Simulation summary

Mn2CoNi(110) (#123), slab thickness = 6.1 Å; MACE-MPA-0 (machine-learned potential); surface energy: 1.84 J m⁻²
YSc2Al2N5 (#160), substitutional Zr impurity at the Sc site (site 2 of 2), 1 out of 8; MACE-MPA-0 (machine-learned potential); energy of substitution: -0.09 eV
zinc-blende cadmium selenide (#216); bond-order (force field); volume per atom: 27.6 Å3/atom; vs experiment: CdSe (P63mc): volume = 28.05 Å³/atom (diffraction)
ordered W0.5Mo0.5Se2 (#51); HSEsol; calculated maximum bandgap in the neighbourhood of the Fermi energy: 1.374 eV; calculated electronic gap between occupied and empty levels: 1.374 eV; vs experiment: W0.5Mo0.5Se2 (monolayer, P63/mmc): optical gap = 1.57 eV (monolayer, 300 K, photoluminescence)
CoAl6 (#166), substitutional Sn impurity at the Al site (site 1 of 3), 1 out of 24; MACE-MPA-0 (machine-learned potential); energy of substitution: 1.05 eV
NbSe2 (P63/mmc), sheet, 2 layers; PBE; work function: 5.65 eV; vs experiment: NbSe2 (P63/mmc): work function = 5.9 eV
In3GaSe4 (Pm), sheet, 2 layers; optB88-vdW (remark: doubtful); E_vac − E_VBM: 5.92 eV
ordered InSb0.75As0.25 (#215); PBE (remark: doubtful); Vickers hardness HV from an empirical formula: 2.476 GPa; longitudinal acoustic velocity (polycrystalline average): 3.378 km/s; vt (polycrystal): 1.756 km/s; Debye characteristic temperature from elastic data: 178.7 K
potassium antimonide (K3Sb) (#194), (0001) surface, slab thickness = 5.3 Å; HSE06@PBE; calculated Eg (direct): 1.042 eV; vs experiment: K3Sb (hexagonal, P63/mmc): band gap = 1.1 eV (n-type photocathode)
D0a Cu3Al(001), slab thickness = 4.6 Å; PET-MAD-S 1.6 (machine-learned potential); surface energy: 1.59 J m⁻²
hcp elemental silver(11-20), slab thickness = 7.3 Å; SCC-DFTB (tight binding); density of states within about 0.2 eV of the Fermi energy: 0.311 states/eV per atom
titanium orthosilicate (TiSiO4) (#65), (010) surface, slab thickness = 15.7 Å; r²SCAN; EA: 6.55 eV